{"formula": "Ba4Al6O12(O2)", "sg": "Fmm2", "xc": "r²SCAN", "cell volume per atom [Å³ per atom]": 17}
{"formula": "La5Ni2PtGa2Si3BrF", "sg": "R3m", "xc": "r²SCAN+rVV10", "cell volume per atom [Å³ per atom]": 22}
{"formula": "Co8Pt3", "sg": "C2/m", "xc": "r²SCAN", "cell volume per atom [Å³ per atom]": 12}
{"formula": "dipalladium silicide", "sg": "P-62m", "experimental value": "volume 13.94 Å³/atom (diffraction)", "xc": "r²SCAN", "cell volume per atom [Å³ per atom]": 14}
{"formula": "K3DySc2O6", "sg": "C2/m", "xc": "HSE06", "cell volume per atom [Å³ per atom]": 14}
{"formula": "Rb4AsBr3", "sg": "P21", "xc": "r²SCAN+rVV10", "cell volume per atom [Å³ per atom]": 39}
{"formula": "YCu7O12", "sg": "Im-3", "xc": "r²SCAN", "cell volume per atom [Å³ per atom]": 9}
{"formula": "AcTiGe3", "sg": "P63/mmc", "xc": "r²SCAN", "cell volume per atom [Å³ per atom]": 21}
{"formula": "Sr10(AsO4)6(O2)", "sg": "P-6", "xc": "r²SCAN+rVV10", "cell volume per atom [Å³ per atom]": 15}
{"formula": "Ni5Zn2B2As", "sg": "P4/mbm", "xc": "r²SCAN", "cell volume per atom [Å³ per atom]": 11}
{"formula": "CsTa24Si6Te24", "sg": "P4/m", "xc": "r²SCAN+rVV10", "cell volume per atom [Å³ per atom]": 29}
{"formula": "CsCu3O2", "sg": "P-3m1", "experimental value": "volume 21.65 Å³/atom (diffraction)", "xc": "r²SCAN+rVV10", "cell volume per atom [Å³ per atom]": 20}
{"formula": "GaTaW8Se6S12", "sg": "P63/mmc", "xc": "r²SCAN+rVV10", "cell volume per atom [Å³ per atom]": 21}
{"formula": "YGa2", "sg": "P6/mmm", "experimental value": "volume 21.10 Å³/atom (diffraction)", "xc": "r²SCAN", "cell volume per atom [Å³ per atom]": 21}
{"formula": "SrScHf2N4", "sg": "R-3m", "xc": "r²SCAN", "cell volume per atom [Å³ per atom]": 13}
{"formula": "Fe3GaB4", "sg": "Pmmm", "xc": "r²SCAN", "cell volume per atom [Å³ per atom]": 9}
{"formula": "ordered GeTe0.5Se1.5", "sg": "Cmm2", "xc": "r²SCAN+rVV10", "cell volume per atom [Å³ per atom]": 28}
{"formula": "Ti3NbGaGe7", "sg": "C2", "xc": "r²SCAN", "cell volume per atom [Å³ per atom]": 16}
{"formula": "Zr8O2N7", "sg": "P-3m1", "xc": "r²SCAN", "cell volume per atom [Å³ per atom]": 12}
{"formula": "Zr3W2N6", "sg": "R-3m", "xc": "r²SCAN", "cell volume per atom [Å³ per atom]": 12}
{"formula": "ordered Hg0.5Cd0.25Zn0.25Te", "sg": "I-42m", "xc": "r²SCAN+rVV10", "cell volume per atom [Å³ per atom]": 33}
{"formula": "K3Pt10Si5", "sg": "R32", "xc": "r²SCAN", "cell volume per atom [Å³ per atom]": 18}
{"formula": "Ba5BeB2N6", "sg": "I4/mmm", "xc": "r²SCAN+rVV10", "cell volume per atom [Å³ per atom]": 19}
{"formula": "Ba3GaSb3", "sg": "Cmce", "xc": "r²SCAN+rVV10", "cell volume per atom [Å³ per atom]": 38}